## triclinic KCuCrF6 (P-1)
r²SCAN results
net spin moment: 0.22 μB per atom

## monoclinic TmMn6Fe6 (Cm)
r²SCAN results
cell volume per atom: 13.8 Å3/atom

## tetragonal Rb2MnPdF6 (P4/mmm)
r2SCAN+U results
largest atomic magnetic moment: 4.13 μB
magnetisation μ0M: 0.00 T
energy advantage of parallel spin alignment over the best alternative arrangement: -207 meV per magnetic atom

## rhombohedral NiCoFe4O8 (R3m)
r2SCAN+U results
formation enthalpy: -1.59 eV per atom

## Zn2SiS4 (I-42m)
PBE results
cell volume per atom: 21.3 Å3/atom

## triclinic Mg(OH)2·H2O (P1)
rev-vdW-DF2 results
formation enthalpy: -1.49 eV per atom

## tetragonal Sr2Mg2Bi2O (I4/mmm), spin-restricted
r2SCAN+rVV10 results
cell volume per atom: 25.1 Å3/atom

## SrPtXe2F6 (Fm-3m)
r²SCAN results
net spin moment: 0.00 μB per atom

## orthorhombic Ba2NiH5 (Pmn2_1)
r²SCAN results
maximum spin polarization of the current over all directions: 0.0 %
largest altermagnetic band splitting: 0.00 eV
average AM spin splitting: 0.000 eV
energy gain of the most stable altermagnetic configuration over the lowest non-altermagnetic one: -7.6 meV per magnetic atom

## tetragonal Cs5KAu4 (I4/m)
PBE results
cell volume per atom: 56.6 Å3/atom

## rhombohedral GdYbON (R3m)
r²SCAN results
calculated E_gap: 0.00 eV

## tetragonal Na2BaFeO5 (P4/nmm)
r2SCAN+U results
first-step weight loss due to O2 release: 2.3 %

## rhombohedral Lu2Mg2Ni12As3 (R-3m)
r²SCAN results
theoretical density: 8.86 g cm⁻³
energy above the convex hull of competing phases: 166 meV/atom
cohesive energy of the solid: 4.34 eV per atom
density of states at the Fermi level: 0.80 per eV per atom

## rhombohedral Sr8Fe2As2O7 (R-3m)
r²SCAN results
net spin moment: 0.00 μB per atom

## orthorhombic AgF4 (Cmce)
PBE results
largest atomic magnetic moment: 0.07 μB
magnetisation μ0M: 0.03 T
absolute spin polarisation at the Fermi level: 66 %
energy advantage of parallel spin alignment over the best alternative arrangement: 2.7 meV per magnetic atom

## cubic RbBa2IO6 (Fm-3m)
r²SCAN results
theoretical density: 5.67 g cm⁻³
energy above the convex hull of competing phases: 76 meV/atom
cohesive energy of the solid: 4.15 eV per atom

## rhombohedral Sr3Mn2Sb2Te2 (R-3m)
r²SCAN results
formation enthalpy: -1.28 eV per atom

## orthorhombic YZn2 (Imma)
r²SCAN results
formation enthalpy: -0.45 eV per atom
experiment: formation enthalpy -143.8 kJ/mol (powder, 298 K, zinc vapour pressure by dew point)

## monoclinic Na2Fe5O7 (C2)
r²SCAN results
formation enthalpy: -1.54 eV per atom

## VSiO4 (I41md)
r2SCAN+U results
formation enthalpy: -2.70 eV per atom

## tetragonal Rb2SnO2F2 (I4/mmm), gap: HSE06
the Bethe-Salpeter equation (on r2SCAN's bands) results
Eb^BSE (lowest singlet exciton): 0.784 eV
splitting between the lowest singlet and the lowest bright exciton: 0.000 meV
total oscillator strength of the first bright excitonic transition: 1.18 per nm³
oscillator strength of the first bright exciton along its strongest polarization direction: 1.8 per nm³
singlet–triplet energy gap ΔEST: 140.5 meV

## tetragonal NpZrCN (P4/nmm)
r²SCAN results
net spin moment: 0.00 μB per atom

## tetragonal manganese niobate (P4_2/mnm)
r²SCAN results
min(donor d weight at VB edge, acceptor d weight at CB edge): 59 %

## monoclinic caesium phosphate (P2_1/m)
PBE results
calculated min. direct gap: 3.61 eV

## rhombohedral KTlO2 (R-3m)
r2SCAN+rVV10 results
theoretical density: 7.39 g cm⁻³
cohesive energy of the solid: 3.49 eV per atom

## orthorhombic manganese monoxide (Pmmn)
r2SCAN+U results
theoretical density: 5.37 g cm⁻³
energy above the convex hull of competing phases: -100 meV/atom
experiment: MnO (manganosite, Fm-3m): density 5.365 g/cm³ (from cell volume)

## triclinic NaFeCrF6 (P1)
PBE results
formation enthalpy: -2.43 eV per atom

## elpasolite-type K2NaGaF6 (Fm-3m)
r²SCAN results
formation enthalpy: -3.09 eV per atom

## Mn2NbSn (Fm-3m)
r²SCAN results
formation enthalpy: -0.12 eV per atom

## Ba2La6O11 (R-3m)
r2SCAN+rVV10 results
net spin moment: 0.00 μB per atom

## TiMnSn4 (P4/nbm)
r²SCAN results
formation enthalpy: -0.07 eV per atom

## rhombohedral Mn2FeO3F (R-3m)
r2SCAN+U results
formation enthalpy: -2.05 eV per atom